DFT results

When Zn6S5Te in No. 156 is calculated with EV93, the calculated bandgap energy is 0.84 eV.
Experimentally, Sn3O4 (P21/c) has a band gap of 2.61 eV (nanostructure, diffuse reflectance). We ran rVV10 on Sn3O4 in No. 14 (+3.6% biaxial strain in the (100) plane, other dimensions held) and found that its calculated bandgap energy is 2.19 eV.